At the DFT-r2SCAN level, trigonal GdAl₂Ge₂ (P3̄m1) shows a magnetic moment per atom of 1.43 μ_B/atom. According to r2SCAN0, cubic Ba₂MgCl₆ (Fm3̄m) has a magnetic moment per atom of 0.00 μ_B/atom. According to DFT-r2SCAN, tetragonal ScCrO₄ (I4₁/a) has a magnetic moment per atom of 0.17 μ_B/atom. At the DFT-r2SCAN level, U2PS (R-3m) shows a magnetic moment per atom of 1.33 μ_B/atom. According to DFT-r2SCAN, tetragonal Mg₂IrH₅ (P4/nmm) has a theoretical density of 5.63 g/cm³, a formation energy ΔE_cp relative to the most competing phases of -20 meV per atom and a cohesion energy of 3.21 eV atom⁻¹. At the HSE06 with spin-orbit coupling level, Li2ZnSiSe4 (Pc) shows a HSE06 Rashba coefficient α_R at the CBM of 0.08 eV Å, a single-axis share of the spin texture at the conduction band minimum in HSE06 of 52 %, a HSE06-calculated overall uniaxial share of spin polarisation at the conduction band edge of 52 %, a valley splitting Δ_v of the valence band edge at the HSE06 level of 0.000 meV and an E_g^dir − E_g (HSE06+SOC) of 0.11 eV. At the DFT-HSE06 level, iron(II) orthosilicate spinel shows a magnetic moment per atom of 0.00 μ_B/atom. At the DFT-r2SCAN level, monoclinic CoMnVN₃ (Cm) shows a computed minimum direct band gap of 0.68 eV. At the DFT-r2SCAN level, CeNiSn (Pnma) (remark: the magnetic order is undecided) shows a maximum on-site magnetic moment of 0.87 Bohr magnetons, a volume magnetization μ_0M of 0.00 T, a magnitude of the spin polarisation P at the Fermi energy of 0.0 % and a ferromagnetic stabilization energy relative to the lowest competing magnetic order of -3 meV per magnetic atom. At the r2SCAN+U level, Li2MnF4 (C2/m) (element: Li) shows an energy relative to competing phases after complete removal of lithium of 43 meV per atom. At the an optimally tuned hybrid (PBE-based) level, BaCu2S2 (I4/mmm) shows a tuned fraction of short-range exact exchange of 25.7 % and a quadratic spread of the Wannier function used to tune the functional of 0.68 Å². According to DFT-r2SCAN, triclinic RbInSn₂Te₆ (P1) has a volume per atom of 40.8 Å³ per atom. According to DFT-HSE06, orthorhombic Te₂SO₇ (Pmn2₁) has a computed E_gap of 4.20 eV. According to an optimally tuned hybrid with spin-orbit coupling, orthorhombic LiSrSb (Pnma) has a computed E_gap of 1.22 eV. According to r2SCAN+rVV10, tetragonal Li₂Mn₂OSe₂ (I4/mmm) has a current spin polarization along the optimal direction of 0.0 %, a maximum altermagnetic splitting ΔE_max of 0.00 eV, a mean altermagnetic band splitting of 0.000 eV and an E(lowest non-altermagnetic order) − E(lowest altermagnetic order) of -0.3 meV per magnetic atom. At the r2SCAN+U level, NiFe2OF6 (Cc) shows a maximum on-site magnetic moment of 3.96 Bohr magnetons, a volume magnetization μ_0M of 0.00 T and a ferromagnetic stabilization energy relative to the lowest competing magnetic order of -91 meV per magnetic atom. According to DFT-PBEsol, tetragonal LiSrVO₄ (lithium strontium vanadate) (I4̄) has a theoretical density of 3.69 g/cm³. At the DFT-PBE level, Cs3AuSe (Cmcm) shows a magnetic moment per atom of 0.00 μ_B/atom. When K2ThF6 (P-62m) is measured, the density is 4910 kg/m³ (hexagonal). According to r2SCAN0, β1-K₂ThF₆ has a computed minimum direct band gap of 10.30 eV and a theoretical density of 5.00 g/cm³. At the DFT-r2SCAN level, tetragonal Ti₅MoSb₂ (P4̄m2) shows a magnetic moment per atom of 0.47 μ_B/atom. According to DFT-r2SCAN, monoclinic LiNdS₂ (Pm) has a volume per atom of 22.8 Å³ per atom. At the DFT-r2SCAN level, hexagonal Ta₂Cr₃Si (P6₃/mmc) shows a formation energy from the elements of -0.28 eV atom⁻¹. According to DFT-PBE, CoSiP (Pmn21) has a volume per atom of 13.1 Å³ per atom. According to DFT-r2SCAN, tetragonal MgMn₅As₄ (P4̄m2) has a theoretical density of 4.69 g/cm³ and a cohesion energy of 3.42 eV atom⁻¹. Measurements on KBF4 (Pnma) find a volume of 13.90 Å³/atom (diffraction). According to DFT-HSE06, cubic KBF₄ (potassium borofluoride) (F4̄3m) has a volume per atom of 31.8 Å³ per atom. At the DFT-PBE level, MgSb2O6 (P-31m) shows a magnetic moment per atom of 0.00 μ_B/atom. Measurements on Cs2AgInBr6 (Fm-3m) find an optical gap of 2.36 eV (powder, diffuse reflectance). At the HSEsol level, trigonal Cs₂AgInBr₆ (caesium silver indium bromide) (P3̄m1) shows a computed minimum direct band gap of 2.91 eV, a theoretical density of 4.70 g/cm³ and a formation energy ΔE_cp relative to the most competing phases of -1 meV per atom. At the DFT-PBE level, orthorhombic NbWB (Cmcm) shows a bulk modulus B_0 of 280 GPa. According to DFT-r2SCAN, BaCu4S3 (P4/mmm) has a magnetic moment per atom of 0.00 μ_B/atom. According to DFT-HSE06, Na2Al2Si3C5 (R3m) has a formation energy from the elements of 0.05 eV atom⁻¹. According to DFT-r2SCAN, trigonal FrRbHfF₆ (P3m1) has a high-frequency dielectric constant ε_∞ (r2SCAN) of 2.21. At the r2SCAN+rVV10 level, trigonal K₂PtC₂ (P3̄m1) shows a bulk modulus B_0 of 46 GPa.